Simulation summary

MACE-MPA-0 (machine-learned potential) gives trigonal Au3Ag2Cu2In2 (P3m1) a heat of formation of -0.05 eV/atom.
PBE predicts that fcc cobalt has a bulk modulus K of 214 GPa. When it is measured, the bulk modulus is 187 GPa (fcc).
PET-MAD-S 1.6 (machine-learned potential) gives tetragonal Ta2Mo2GeSi7 (P4mm) a single-crystal elastic constant C44 of 189.0 GPa, a ν (Hill average) of 0.150, a polycrystalline longitudinal sound velocity of 6.826 km s⁻¹, a polycrystalline shear wave velocity of 4.380 km s⁻¹ and an elastic Debye temperature θD of 595.0 K.
r2SCAN predicts that monoclinic CsLuC2O6 (C2/c) (uniaxial [100] strain of +2%) has a largest O–ligand distance in the first coordination shell of 1.290 Å and an average strain perpendicular to the loading direction of -0.595 %.
LDA predicts that trigonal CoNiAsI (P3m1) has an electronic density of states near the Fermi level (within about 0.2 eV) of 0.863 states/eV per atom and an avg. Fermi velocity vF of 3.086 10⁵ m/s.
GW (G0W0 from PBE) gives tetragonal MgZnO2 (P4/mmm) ((001) in-plane biaxial strain of +3%, no out-of-plane cell relaxation) a theoretical Eg (direct) of 3.442 eV. When MgZnO2 (alloy, P63mc) is measured, the band gap is 4.5 eV (film).
PBEsol predicts that MgFe2B2 (I4/mmm) (remark: not the ground state) has an electronic density of states near the Fermi level (within about 0.2 eV) of 0.459 states/eV per atom, a spin polarisation of the electronic states near the Fermi level of -45.56 % and a maximum site-projected spin moment of 1.280 μ_B.
AM05 gives trigonal Cd2AsCl (P3m1) a softest optical mode frequency at q = 0 (negative if unstable) of 31.27 1/cm.
PBEsol predicts that Ge3Sn (P-3m1) (-0.8% biaxial strain in the (0001) plane) has a softest optical mode frequency at q = 0 (negative if unstable) of 36.12 1/cm.
PBEsol gives tetragonal SnGe2Te3 (I4/mmm) (pressure: 1.5 GPa) a volume strain εV of -2.739 %.
PBE predicts that a 2D sheet of TaSSe has an electronic density of states near the Fermi level (within about 0.2 eV) of 0.569 states/eV per atom and an average in-plane Young's modulus of the sheet of 83.67 N/m.
PET-OMAD-S+D3(BJ) (machine-learned potential) predicts that tetragonal GaAlSb2 (P-4m2) has an atomic volume of 27.9 Å3/atom.
LDA predicts that trigonal zirconium(IV) sulfide (ZrS2) (P-3m1) (under biaxial strain of -1.5% in the (0001) plane) has a directionally averaged hole effective mass (harmonic mean) of 0.551 mₑ.
PBE gives tetragonal Cu4SbAs (P4mm) (under biaxial strain of +1.5% in the (001) plane) a lattice parameter a of 3.993 Å, a length of lattice vector c of 5.959 Å, a volumetric mass density of 7.882 g/cm^3, a mean nearest-neighbour distance of 2.542 Å, a smallest first-neighbour distance of copper of 2.533 Å and a largest Cu–ligand distance in the first coordination shell of 2.825 Å.
HSE06@PBE gives monoclinic GeSi5N8 (Pm) (under biaxial strain of -1% in the (001) plane) a theoretical band gap of 5.76 eV.
MACE-MPA-0 (machine-learned potential) predicts that rhombohedral Ca2CdZn2O5 (R3m) has a bulk modulus K of 87 GPa.